## tetragonal nitinol (space group P4/nmm)
MS0 results
volume per atom: 13.4 Å³/atom
observed: TiNi (P21/m): volume = 13.73 Å³/atom (diffraction)

## BaZnInGa2 (space group Imm2)
HSE06 results
volume per atom: 24.1 Å³/atom

## monoclinic Ag2ZnSiSSe3 (space group Cm), Cm ordering, 67% unlike pairs
PBEsol results
volume per atom: 22.6 Å³/atom

## triclinic SrSbVO5 (space group P-1), biaxially strained by -1% in the (100) plane
SevenNet-0 (machine-learned potential) results
volume per atom: 16.1 Å³/atom

## MgCu2SnTe4 (space group I-42m)
PBEsol results
volume per atom: 29.4 Å³/atom

## tetragonal MgIr2Sn2 (space group P4/nmm)
SevenNet-l3i5 (machine-learned potential) results
volume per atom: 20.7 Å³/atom

## trigonal Pt2Ni3Sn4 (space group P3m1)
HSE06 results
volume per atom: 17.3 Å³/atom

## tetragonal Ni9ZnSb2 (space group P4/mmm)
HSE06 results
remark: doubtful
volume per atom: 12.3 Å³/atom

## tetragonal Sc2PdCu2 (space group I4/mmm)
PET-MAD-S 1.6 (machine-learned potential) results
volume per atom: 16.1 Å³/atom

## monoclinic NbAl6 (space group C2/m)
PET-OMat-S (machine-learned potential) results
volume per atom: 16.8 Å³/atom

## MnRuBr6 (space group C2/m)
rev-vdW-DF2 results
volume per atom: 26.2 Å³/atom

## monoclinic Mn6Fe3Co2Ni (space group Cm), Cm ordering, 33% unlike pairs
MEAM (force field) results
volume per atom: 11.8 Å³/atom

## InTe2 (space group P-3m1), -0.5% biaxial strain in the (10-10) plane
MACE-MPA-0 (machine-learned potential) results
remark: doubtful: this method may have relaxed the cell to another structure than the given one
volume per atom: 31.6 Å³/atom

## rhombohedral KScSeTe (space group R3m)
rVV10 results
volume per atom: 29.6 Å³/atom

## monoclinic C6Br6 (space group P2_1/c), biaxially strained by -0.75% in the (100) plane
r2SCAN+D3(BJ) results
volume per atom: 20.8 Å³/atom

## trigonal Ca2CN2H2 (space group P-3m1)
rev-vdW-DF2 results
volume per atom: 13.9 Å³/atom

## orthorhombic Ca2PdZn2 (space group Immm)
PET-OMat-S (machine-learned potential) results
volume per atom: 22.5 Å³/atom

## C14H24Si2 (space group C2/m)
HSE06+D3 results
remark: doubtful: two programs disagree under rVV10
volume per atom: 9.8 Å³/atom
observed: volume = 10.27 Å³/atom (173 K, diffraction)

## rhombohedral Sn2Ge2Si3 (space group R3m), biaxially strained by +1.6% in the (0001) plane
GFN1-xTB (tight binding) results
volume per atom: 26.0 Å³/atom

## orthorhombic TaRh (space group Pmma)
PET-MAD-S 1.6 (machine-learned potential) results
volume per atom: 15.6 Å³/atom

## ZrRuCoAl (space group F-43m)
PBEsol results
volume per atom: 14.3 Å³/atom

## orthorhombic Hf2MgSi2 (space group Immm)
PBEsol results
volume per atom: 17.2 Å³/atom

## cubic MgMnCuPt (space group F-43m)
LDA results
remark: not the ground state
volume per atom: 13.7 Å³/atom

## SrRuFeO6 (space group P312)
PBEsol results
remark: doubtful
volume per atom: 12.8 Å³/atom